DFT results

| compound | symmetry | case | functional | remark | result | experimental value |
|---|---|---|---|---|---|---|
| SmCo4Sb12 | Im-3, #204 | - | DFT-PBE | - | a-axis length 9.206 Å | - |
| Cd4CBr4 | I4/mmm, #139 | - | DFT-PBE | - | a-axis length 4.979 Å; c-axis lattice parameter 16.33 Å; crystallographic density Dx 6.410 g/cm^3; average nearest-neighbor distance ⟨dNN⟩ 2.692 Å | - |
| GeSi3 | P3m1, #156 | - | GFN1-xTB (tight binding) | - | average volume per atom 23 A^3/atom | - |
| Mg2SiO4 | P-3m1, #164 | (10-10) in-plane biaxial strain of +1.5% | rigid-ion Morse (force field) | without LO-TO splitting | ω_max(Γ) 881 cm-1 | unstrained Mg2SiO4 (spinel, Fd-3m): highest zone-centre phonon = 837 cm⁻¹ (powder, micro-Raman) |
| Sb4S3Se3 | Pm, #6 | (001) in-plane biaxial strain of +1.2% | PBE+D3(BJ) | - | average volume per atom 25 A^3/atom | - |
| Sc4InN5 | R-3m, #166 | - | PET-MAD-S 1.6 (machine-learned potential) | - | average volume per atom 12 A^3/atom | - |
| TaMo2CN2 | Amm2, #38 | - | DFT (LDA) | - | near-Fermi-level density of states (DOS, window half-width ≈ 0.2 eV) 0.373 states/eV per atom | - |
| LiBiWO6 | Imma, #74 | - | DFT-r2SCAN | - | average volume per atom 16 A^3/atom | - |
| Ga2Al3As5 | I-4m2, #119 | P = 6 GPa | PBE0 | - | calculated bandgap energy 2.6 eV | - |
| Ag11CuSn4 | Amm2 | - | DFT-PBEsol | - | average volume per atom 18 A^3/atom | - |
| Ti2Ni2InP | R3m | on the lattice of Ti2Ni2AlP | HSEsol | - | calculated bandgap energy 0.4 eV | - |
| GaY3N4 | P-43m | - | DFT-PBE | - | a-axis length 5.105 Å; crystallographic density Dx 4.899 g/cm^3; average nearest-neighbor distance ⟨dNN⟩ 2.139 Å | - |
| BaSrScNbO6 | P4/nmm, #129 | - | DFT-PBE | - | a-axis length 5.816 Å; c-axis lattice parameter 8.299 Å; crystallographic density Dx 5.428 g/cm^3; average nearest-neighbor distance ⟨dNN⟩ 2.169 Å; minimum distance from Ba to its nearest neighbors 2.844 Å; maximum first-shell bond length around barium 3.001 Å | - |
| SnGe3 | P-3m1, #164 | (0001) in-plane biaxial strain of +0.8% | DFT (LDA) | - | ΔE vs. the undeformed cell 1.485 meV/atom; average in-plane stress (σxx + σyy)/2 (tensile > 0) 1.172 GPa | - |
| V3Co3SnGeSi2 | Pm, #6 | fixed Mo3Co3SnGeSi2 cell | DFT-r2SCAN | - | total magnetic moment per atom 0.5 μB per atom | - |
| BN | P-6m2 | +3% uniaxial strain along [11-20], other dimensions held | GFN1-xTB (tight binding) | without LO-TO splitting | ω_max(Γ) 1191 cm-1 | unstrained BN (hexagonal, AA' stacking, P63/mmc): highest zone-centre phonon = 1367 cm⁻¹ (infrared spectroscopy) |
| MnFePt | Fmm2, #42 | - | PET-OMat-S (machine-learned potential) | - | average volume per atom 14 A^3/atom | - |
| MoReS2Te2 | Imm2 | -1% biaxial strain in the (010) plane | PET-MAD-S 1.6 (machine-learned potential) | - | average volume per atom 22 A^3/atom | - |
| Mg3Cd2O5 | Immm, #71 | (001) in-plane biaxial strain of +1% | DFT-PBEsol | - | electron effective mass m* 0.25 m_0 | - |
| AlAsO4 | I-4, #82 | uniaxial strain ε = -2% along [001] | DFT-PBEsol | without LO-TO splitting | ω_max(Γ) 948 cm-1 | - |
| Ga5AlN6 | R3, #146 | uniaxial strain ε = +1.6% along [0001] | DFT-PBE | - | electron effective mass m* 0.18 m_0 | - |
| CeRuPO | P4/nmm, #129 | P = 10 GPa | MACE-MPA-0 (machine-learned potential) | - | average volume per atom 15 A^3/atom | - |
| TaVCN | P3m1, #156 | - | DFT (LDA) | - | near-Fermi-level density of states (DOS, window half-width ≈ 0.2 eV) 0.634 states/eV per atom; Fermi-surface average of vF 2.975 10⁵ m/s | - |
| W3MoO12 | Cm, #8 | - | DFT-r2SCAN | - | heat of formation -2.3 eV/atom | - |